DFT results

- strontium aluminum germanide SrAl2Ge2 in P-3m1, #164: DFT (PBEsol) density of states N(E) averaged over approximately EF ± 0.2 eV 0.125 states/eV per atom, direction-averaged Drude plasma frequency 1.756 eV, intraband plasma frequency ωp (E ∥ ab) 2.013 eV, Drude ħω_p (c-axis component) 1.074 eV, direction-averaged ρλ 82.42 10⁻¹⁶ Ω m², (ρλ)_ab 64.98 10⁻¹⁶ Ω m²
- intermetallic MnCo3 in P4/mmm, #123: MEAM (force field) (remark: without LO-TO splitting) maximum zone-center phonon frequency (no LO-TO splitting) 248 cm-1
- wurtzite GaSb in P63mc: DFT (PBE) mean atomic volume 30.0 Å³/atom
- manganese zinc telluride Mn2ZnTe3 in P-3m1, #164, -1.5% uniaxial strain along [0001], other dimensions held: DFT (PBEsol) density of states N(E) averaged over approximately EF ± 0.2 eV 0.511 states/eV per atom, spin polarization ratio near the Fermi energy -4.87 %, highest spin magnetic moment among all atomic sites 3.630 μB
- Cs2Zn3N2S in P6/mmm, #191: HSE06@PBE computed Eg (direct) 1.404 eV
- yttrium scandium indium nitride YSc4InN6 in P4mm, #99: PET-OMat-S (machine-learned potential) Voigt–Reuss–Hill shear modulus 118.8 GPa, VRH-averaged elastic modulus E 289.3 GPa, second-order elastic constant C11 364.5 GPa, second-order elastic constant C12 65.20 GPa, second-order elastic constant C13 104.9 GPa, second-order elastic constant C33 265.4 GPa
- intermetallic FeCo5 in P2/m, #10, +2.4% shear strain between [010] and [001]: PET-OMat-S (machine-learned potential) strain energy 1.418 meV atom⁻¹, shear component of the stress tensor 1.684 GPa
- Tl6TeO6 in R-3, #148, +1.5% uniaxial strain along [1-100]: DFT (PBE) c lattice constant 11.16 Å, volumetric mass density 7.855 g/cc, avg. NN distance rNN 2.177 Å, shortest O–X distance (X in the first shell) 1.974 Å, longest O–neighbour distance in the first coordination sphere 1.978 Å, strain averaged over the two transverse directions -0.615 %
- MgGeO3 in C2/m, #12: DFT (PBE) computed energy gap 2.94 eV [experimental value: MgGeO3 (Pbca): optical gap = 5.68 eV (polycrystal, 295 K, diffuse reflectance)]
- Sn3C3Si2 in P3m1, #156: DFT (PBEsol) density of states N(E) averaged over approximately EF ± 0.2 eV 0.216 states/eV per atom
- zirconium titanium oxide ZrTiO4 in Pmn21, #31, +1% uniaxial strain along [100]: PET-MAD-S 1.6 (machine-learned potential) mean atomic volume 19.0 Å³/atom
- SnSiGe2 in I-42d, #122: DFT (PBEsol) hole effective mass (harmonic mean over directions) 0.061 m_0
- intermetallic Pt3In7 in Im-3m, #229: DFT-LDA (remark: doubtful) density of states N(E) averaged over approximately EF ± 0.4 eV 0.273 states/eV per atom
- lead sulfide PbS in P63/mmc, #194, started as wurtzite: r2SCAN+rVV10 ΔE relative to the B1 phase 155.9 meV atom⁻¹
- theta-Al2O3, -2% biaxial strain in the (001) plane: DFT (PBE) hole effective mass (harmonic mean over directions) 4.517 m_0, strain energy 9.668 meV atom⁻¹, average of the two in-plane principal stresses (tension taken as positive) -7.662 GPa
- Ba3CoVO7 in Aea2: PBE+U highest spin magnetic moment among all atomic sites 2.880 μB
- Cd6S3SeTe2 in P3m1: PET-OMat-S (machine-learned potential) mean atomic volume 29.9 Å³/atom
- copper oxide CuO, sheet: rSCAN density of states N(E) averaged over approximately EF ± 0.4 eV 0.426 states/eV per atom
- HfTi2 in C2/m, +2.4% uniaxial strain along [001]: DFT (PBE) mean atomic volume 19.3 Å³/atom
- scandium yttrium aluminum nitride Sc3Y3AlN7 in Cm, #8: PET-MAD-S 1.6 (machine-learned potential) mean atomic volume 12.5 Å³/atom
- 1T-SnSe2 in P-3m1: rev-vdW-DF2 frequency of the lowest Γ-point optical mode (negative values denote imaginary frequencies) 119.7 cm-1
- TiPtSiGe in Pmc21, #26: r2SCAN meta-GGA density of states N(E) averaged over approximately EF ± 0.2 eV 0.507 states/eV per atom
- HfMoS4 in Cm: r2SCAN+rVV10 density of states N(E) averaged over approximately EF ± 0.2 eV 0.484 states/eV per atom
- InAl2P3 in P3m1, on the lattice of InAl2As3: DFT (PBEsol) computed energy gap 0.98 eV